{"formula": "KMnO2", "sg": "P2_1/m, monoclinic", "xc": "r2SCAN+U+rVV10", "formation energy [eV per atom]": -2.0}
{"formula": "BaIn2O4", "sg": "Fd-3m, cubic", "xc": "r2SCAN", "formation energy [eV per atom]": -2.1}
{"formula": "FeO2", "sg": "R3", "xc": "r2SCAN", "formation energy [eV per atom]": -1.3}
{"formula": "cubic perovskite sodium magnesium fluoride", "xc": "r2SCAN0", "formation energy [eV per atom]": -3.5, "experimental value": "NaMgF3 (Pnma): formation enthalpy = -1702 kJ/mol, or -3.527 eV/atom (powder, 298 K, precipitation calorimetry)"}
{"formula": "La4O3N2", "sg": "Cmcm, orthorhombic", "xc": "PBE", "formation energy [eV per atom]": -2.4}
{"formula": "Ba2BeB6O12", "sg": "R3m, rhombohedral", "xc": "r2SCAN", "formation energy [eV per atom]": -2.7}
{"formula": "Cs3Fe3Ru2O12", "sg": "P1, triclinic", "xc": "r2SCAN+U", "formation energy [eV per atom]": -1.4}
{"formula": "YBiThO6", "sg": "Imm2, orthorhombic", "xc": "r2SCAN", "formation energy [eV per atom]": -2.7}
{"formula": "YCu7O12", "sg": "Im-3, cubic", "xc": "r2SCAN", "formation energy [eV per atom]": -1.0}
{"formula": "BeB2C2", "sg": "P6_3/mmc, hexagonal", "case": "spin-restricted", "xc": "PBE", "formation energy [eV per atom]": -0.1}
{"formula": "PbVF6", "sg": "Fm-3m, cubic", "xc": "r2SCAN+U", "formation energy [eV per atom]": -2.8}
{"formula": "Sr3Rh3C2", "sg": "P-62m, hexagonal", "case": "spin-restricted", "xc": "r2SCAN", "formation energy [eV per atom]": 0.0}
{"formula": "Sc3Pt2AuIn3", "sg": "P-62m, hexagonal", "xc": "r2SCAN", "formation energy [eV per atom]": -0.9}
{"formula": "NaRa2OsO6", "sg": "R-3m, rhombohedral", "xc": "r2SCAN", "formation energy [eV per atom]": -2.1}
{"formula": "CsLuSI2", "sg": "Pnma, orthorhombic", "xc": "PBE", "formation energy [eV per atom]": -1.6}
{"formula": "CoSb2O3Br2", "sg": "P-1, triclinic", "xc": "r2SCAN+U+rVV10", "formation energy [eV per atom]": -1.2}